Computed values

- Sb2O5 (space group P21/c), -1.6% biaxial strain in the (100) plane: r2SCAN lattice constant a 9.908 Å, lattice constant b 4.770 Å, lattice constant c 7.092 Å, density 6.833 g/cm³, mean distance to the nearest neighbour 1.929 Å, shortest distance from O to its first shell of neighbours 1.877 Å [experiment: unstrained Sb2O5 (C2/c): density = 6.7 g/cm³]
- MoC (space group P63/mmc): PBE (remark: doubtful: it includes the strain energy of another functional's geometry) formation energy -0.09 eV/atom [experiment: MoC (phase not stated): formation enthalpy = -8.368 kJ/mol (298 K)]
- B₃BiAsSb (space group P3m1): PBE volume 17.7 Å³/atom
- Al₂O₃ (space group R3m), uniaxial strain ε = +1.6% along [0001]: LDA energy relative to the unstrained cell 2.568 meV/atom, uniaxial stress, positive in tension 5.919 GPa
- OsNbAg₂O₆ (space group R3̄): MACE-MPA-0 (machine-learned potential) (remark: without LO-TO splitting) highest zone-center phonon 786 cm-1
- Sn₈AuNi (space group C222), uniaxial strain ε = +1.5% along [001]: PBE (remark: doubtful) energy relative to the unstrained cell 1.517 meV/atom
- C14 SrMg2 (space group P63/mmc): PET-OMat-S (machine-learned potential) volume 31.1 Å³/atom [experiment: volume = 31.40 Å³/atom (diffraction)]
- Cu₂Ca₃O₄Cl₂ (space group I4/mmm), +1% (001) biaxial strain: PBEsol volume 14.1 Å³/atom
- PrN (space group Fm-3m), -0.5% biaxial strain in the (001) plane: SevenNet-0 (machine-learned potential) volume 17.7 Å³/atom [experiment: unstrained PrN (Fm-3m): volume = 17.07 Å³/atom (diffraction)]
- Mg₃SeTe₂ (space group P3m1): PBE lowest optical phonon at the zone centre (negative if imaginary) 35.12 cm⁻¹, mean electronic relative permittivity 5.306, long-wavelength refractive index (mean over directions) 2.303
- Al3InN4 (space group Cm), -0.75% uniaxial strain along [010]: mBJ electron effective mass 0.30 m_e
- AuScO2 (space group R-3m): PBE volume 14.2 Å³/atom
- Pb₅Li₂ (space group P4/mbm): r2SCAN density 9.267 g/cm³, mean distance to the nearest neighbour 3.143 Å, lattice constant a 10.69 Å, lattice constant c 3.293 Å, mean distance from the Pb site to its 10 nearest neighbours 3.271 Å
- SnPb₅Se₆ (space group P2/m), +1.6% (010) biaxial strain: r2SCAN volume 29.8 Å³/atom
- La3AlO6 (space group Cm): r2SCAN mean distance from the Al site to its 7 nearest neighbours 2.315 Å
- w-BN (space group P63mc), +1.5% uniaxial strain along [0001]: r2SCAN calculated smallest direct gap 8.668 eV [experiment: BN (hexagonal (layered), P63/mmc): smallest direct gap = 6.42 eV (film, 300 K, photocurrent excitation spectroscopy)]